DFT results

Calculations on TmCd2SbO6 (space group R3) with r²SCAN shifted to the HSE06 gap yield a refractive index at long wavelengths of 1.97, an electronic permittivity of 3.87, a refractive index at 589 nm of 2.01, a birefringence at long wavelengths of 0.040, a birefringence at 589 nm of 0.043 and a Abbe number of 33.
Calculations on tetragonal TbFe2Ge2 (space group I4/mmm) with r2SCAN meta-GGA yield a unscreened plasma energy of free electrons of 3.93 eV, a least unscreened plasma energy over polarisations of 3.72 eV, a lowest plasmon of 16.48 eV, a plasmonic quality −ε1/ε2 at 633 nm of 0.05, a sunlight absorbed by an opaque piece of 48 % and a daylight through a 10 nm film of 33 %.
Calculations on Rb2TmYS4 (space group P2/m) with HSE06 hybrid DFT (remark: 4f levels left out) yield a calculated least direct gap of 3.24 eV.
Calculations on Ba2Sc2Sb2S (space group I4/mmm) with r²SCAN+rVV10 yield a bulk modulus of 45 GPa.
Calculations on Cr$_5$Se$_6$S$_2$ (space group P$\bar{3}$m1) with r2SCAN meta-GGA yield a plasma frequency of 1.62 eV, a rms Fermi velocity of 2.76 ×10⁵ m/s, a resistivity times mean free path of 55.1 ×10⁻¹⁶ Ω m², a lowest plasma frequency of 1.24 eV, a highest plasma frequency of 1.78 eV and a resistivity times mean free path along best axis of 45.9 ×10⁻¹⁶ Ω m².
Calculations on Rh2IrPt (space group P4/mmm) with r2SCAN meta-GGA yield an elastic constant (C11) of 559 GPa, an elastic constant (C12) of 144 GPa, an elastic constant (C13) of 212 GPa, an elastic constant (C33) of 457 GPa, an elastic constant (C44) of 170 GPa and an elastic constant (C66) of 130 GPa.
With r2SCAN meta-GGA, we obtain for Na$_4$P$_2$O$_7$ (space group P2$_1$2$_1$2$_1$) an electron mass (along c) of 0.55 m_e, an electron mass (along a) of 0.55 m_e and an electron mass (along b) of 0.56 m_e.
With r2SCAN meta-GGA, we obtain for Sc$_2$SnAs (space group Cmcm) a states at the Fermi level of 0.37 per eV per atom.
Calculations on CaAgAl3 (space group Cmcm) with r2SCAN meta-GGA yield an interband ε2 (3 eV) of 17 and an interband ε2 (5 eV) of 3.8.
With r2SCAN meta-GGA, we obtain for GdRuO$_4$ (space group C2/c) a volume of 12.3 Å³/atom.
With r²SCAN+rVV10, we obtain for La3Cu2Te7 (space group Ama2) a nearest neighbours (Cu–Te) of 2.58 Å, a nearest neighbours (Te–Te) of 3.09 Å and a nearest neighbours (La–Te) of 3.12 Å.
Calculations on Ba$_3$HfTa$_4$O$_{15}$ (space group Pc) with r2SCAN meta-GGA yield a bulk modulus of 163 GPa.
Calculations on Cs$_3$Tb$_3$NpS$_8$ (space group R$\bar{3}$m) with r²SCAN+rVV10 shifted to the HSE06 gap yield a refractive index at 589 nm (across c) of 2.16 and a refractive index at 589 nm (along c) of 2.05.
Calculations on ScTaS4 (space group C2/m) with r²SCAN+rVV10 shifted to the HSE06 gap yield a refractive index at long wavelengths of 3.29, an electronic permittivity of 10.9, a refractive index at 589 nm of 4.18, a birefringence at long wavelengths of 0.759, a birefringence at 589 nm of 1.128 and an onset of direct absorption at 1 per μm of 0.68 eV.
With HSE06 hybrid DFT, we obtain for KLu(SO$_4$)$_2$ (space group R$\bar{3}$) a calculated least direct gap of 7.85 eV and a calculated band gap with spin-orbit coupling of 7.82 eV.
Calculations on BiMn3(BO3)4 (space group C2) with r²SCAN+U yield a magnetisation of 0.23 T.
Calculations on Mn4AlGe (space group Pmc21) with r2SCAN meta-GGA yield a resistivity times mean free path along worst axis of 30.8 ×10⁻¹⁶ Ω m².
Calculations on K2PtF6 (space group P-3m1) with r2SCAN meta-GGA yield a formation energy of -2.38 eV/atom. As measured, K2PtF6 (P-3m1) has a formation enthalpy of -2055 kJ/mol (at 298 K, by solution calorimetry).
Calculations on BaPdF6 (space group R-3) with r²SCAN with spin–orbit coupling yield a valence spin splitting of 0.00 meV, a valence spin splitting coefficient α of 0.00 eV Å, a conduction spin splitting of 0.00 meV and a conduction spin splitting coefficient α of 0.00 eV Å.
With r2SCAN meta-GGA, we obtain for Pd$_9$Pt$_2$Au (space group P4/mmm) a plasma frequency of 5.49 eV, a rms Fermi velocity of 3.29 ×10⁵ m/s, a resistivity times mean free path of 7.11 ×10⁻¹⁶ Ω m², a lowest plasma frequency of 5.25 eV, a highest plasma frequency of 5.61 eV and a resistivity times mean free path along best axis of 6.79 ×10⁻¹⁶ Ω m².
Calculations on Na$_4$InNp$_3$N$_8$ (space group C2/m) with r2SCAN meta-GGA yield a net spin moment (with spin-orbit coupling) of 1.79 μB per formula unit.
Calculations on CaPbBr$_4$ (space group C2/m) with r²SCAN+rVV10 shifted to the HSE06 gap yield an onset of direct absorption at 1 per μm of 4.17 eV, a calculated onset above band gap of 0.21 eV, an onset of direct absorption at 10 per μm of 4.70 eV, a direct absorption at 589 nm of 0.00 per μm and an efficiency of an ideal solar cell 0.5 μm thick by direct absorption of 0.0 %.
With r2SCAN meta-GGA, we obtain for tetragonal HfZr2AgN (space group P4/mmm) an electrons per atom (filled shells, Hf 5d) of 2.8, a band centre from the Fermi level (filled shells, Hf 5d) of -2.31 eV, an electrons per atom (filled shells, Zr 4d) of 2.9, a band centre from the Fermi level (filled shells, Zr 4d) of -2.19 eV, an electrons per atom (filled shells, Ag 4d) of 9.7 and a band centre from the Fermi level (filled shells, Ag 4d) of -5.05 eV.
Calculations on Mg$_6$Rh$_5$Sn (space group Immm) with r2SCAN meta-GGA yield a field gradient Vzz (Sn) of 12.8 ×10²¹ V/m² and a field gradient's asymmetry (Sn) of 0.34.